Compound; Space group; Theory; Remark; Result; measured
Na2TlAcBr6; R3; r2SCAN+rVV10; -; "theoretical direct gap Eg^dir 4.42 eV; theoretical E_gap with SO coupling 4.07 eV"; -
C6H7N3O2; P2_1/c; HSE06; -; "theoretical direct gap Eg^dir 2.82 eV; theoretical E_gap with SO coupling 2.77 eV"; -
Nd2O3; Ia-3; HSE06; 4f levels left out; theoretical direct gap Eg^dir 5.17 eV; Nd2O3 (Ia-3): optical gap 4.8 eV (give or take 0.1, at an unstated temperature, by spectroscopic ellipsometry, on an epitaxial film)
IrSb3; Im-3; HSE06; -; "theoretical direct gap Eg^dir 0.68 eV; theoretical E_gap with SO coupling 0.69 eV; theoretical minimum direct band gap with spin-orbit coupling 0.69 eV"; -
Rb2MnGeBr6; Fm-3m; r2SCAN+U+rVV10; -; theoretical direct gap Eg^dir 2.38 eV; -
Rb2Sr2WO6; C2/m; HSE06; -; "theoretical direct gap Eg^dir 4.73 eV; theoretical E_gap with SO coupling 4.65 eV; theoretical minimum direct band gap with spin-orbit coupling 4.70 eV"; -
Co2O(AsO4); Pnnm; r2SCAN+U; -; theoretical direct gap Eg^dir 0.18 eV; -
Cu2Ga2Se7Cl8; C2/c; HSE06; -; "theoretical direct gap Eg^dir 2.74 eV; theoretical E_gap with SO coupling 2.65 eV"; -
LiFeSiO4; Pc; HSE06; -; theoretical direct gap Eg^dir 4.50 eV; -
NdTmH2Br4; P-6m2; HSE06; 4f levels left out; theoretical direct gap Eg^dir 4.42 eV; -
NaTlS2O7; P-1; HSE06; -; "theoretical direct gap Eg^dir 6.40 eV; theoretical E_gap with SO coupling 6.03 eV; theoretical minimum direct band gap with spin-orbit coupling 6.11 eV"; -
Fe7Sb10O18Cl8; P-1; r2SCAN+U+rVV10; -; "theoretical direct gap Eg^dir 1.96 eV; theoretical E_gap with SO coupling 1.94 eV"; -
K2SnAs2S6; P-3; GW (G0W0 from r2SCAN); -; "theoretical direct gap Eg^dir 2.53 eV; QP renormalization factor Z_VBM 0.75; quasiparticle renormalization factor Z at the CBM 0.78; theoretical E_gap with SO coupling 2.24 eV; theoretical minimum direct band gap with spin-orbit coupling 2.53 eV"; optical gap 1.89 eV (at an unstated temperature, by diffuse reflectance, on a powder)
Y6AgSi2S14; P1; HSE06; -; theoretical direct gap Eg^dir 0.80 eV; -
AgCuAs2O6; C2/c; HSE06; -; "theoretical direct gap Eg^dir 1.37 eV; theoretical E_gap with SO coupling 1.35 eV"; -
MnTiO4; P21/c; HSE06; -; theoretical direct gap Eg^dir 2.39 eV; -